Calculations on SnK$_{2}$STe$_{2}$ (P3m1, #156) with PET-MAD-S 1.6 (machine-learned potential) (remark: without LO-TO splitting) yield a highest Γ-point phonon frequency of 219 cm⁻¹.

With HSE06 hybrid DFT, we obtain for SbB$_{3}$As$_{4}$ (P-4m2, #115) (remark: without LO-TO splitting) a highest Γ-point phonon frequency of 747 cm⁻¹.

Calculations on AgCuZnSiSe4 (I-4) (+0.5% biaxial strain in the (100) plane) with PET-MAD-S 1.6 (machine-learned potential) (remark: without LO-TO splitting) yield a highest Γ-point phonon frequency of 391 cm⁻¹.

Calculations on boron monoselenide (BSe) (Fmm2, #42) with HSE06+D3 (remark: without LO-TO splitting) yield a highest Γ-point phonon frequency of 1016 cm⁻¹.

With rVV10, we obtain for ordered CaGe$_{2}$As$_{0.5}$P$_{1.5}$ (Pm, #6) (+6.75% shear strain between [010] and [001]) (remark: without LO-TO splitting) a highest Γ-point phonon frequency of 300 cm⁻¹.

With DFT (PBEsol), we obtain for YNiCdSi2 (I-4m2) (on the lattice of YNiZnSi2) (remark: without LO-TO splitting) a highest Γ-point phonon frequency of 559 cm⁻¹.

Calculations on Pt$_{2}$ScSi$_{2}$ (C2/m, #12) with HSE06 hybrid DFT (remark: without LO-TO splitting) yield a highest Γ-point phonon frequency of 458 cm⁻¹.

Calculations on AlKSbH (R3m, #160) (-2% biaxial strain in the (0001) plane) with r2SCAN meta-GGA (remark: without LO-TO splitting) yield a highest Γ-point phonon frequency of 1604 cm⁻¹.

Calculations on PtRuZrSc (F-43m, #216) (-1% biaxial strain in the (001) plane) with HSE06 hybrid DFT (remark: without LO-TO splitting) yield a highest Γ-point phonon frequency of 254 cm⁻¹.

With PET-MAD-S 1.6 (machine-learned potential), we obtain for ordered In$_{0.4}$Al$_{0.6}$P (I-4m2, #119) (at 2 GPa) (remark: without LO-TO splitting) a highest Γ-point phonon frequency of 463 cm⁻¹.

With PET-OMat-S (machine-learned potential), we obtain for Rh2GaGe (Fm-3m) (on the lattice of Co2GaGe) (remark: without LO-TO splitting) a highest Γ-point phonon frequency of 257 cm⁻¹.

Calculations on IrCdNaH$_{6}$ (F-43m, #216) (at 7.5 GPa) with HISS+SOC (remark: without LO-TO splitting) yield a highest Γ-point phonon frequency of 2232 cm⁻¹.

With SevenNet-l3i5 (machine-learned potential), we obtain for TaTlF$_{6}$ (Fm-3m, #225) (remark: without LO-TO splitting) a highest Γ-point phonon frequency of 674 cm⁻¹.

With rVV10, we obtain for α-dibismuth tritelluride (at 3 GPa) (remark: without LO-TO splitting) a highest Γ-point phonon frequency of 141 cm⁻¹. When Bi2Te3 (rhombohedral tetradymite-type, R-3m) at ambient pressure is measured, the highest zone-centre phonon is 138.7 cm⁻¹ (single crystal, 15 K, polarized Raman).

With r²SCAN+rVV10, we obtain for Pb$_{2}$SrO$_{2}$I$_{2}$ (C2/m, #12) (+3% biaxial strain in the (001) plane, other dimensions held) (remark: without LO-TO splitting) a highest Γ-point phonon frequency of 427 cm⁻¹.

Calculations on Rb$_{2}$SeCl$_{6}$ (Fm-3m, #225) with r2SCAN meta-GGA (remark: without LO-TO splitting) yield a highest Γ-point phonon frequency of 285 cm⁻¹.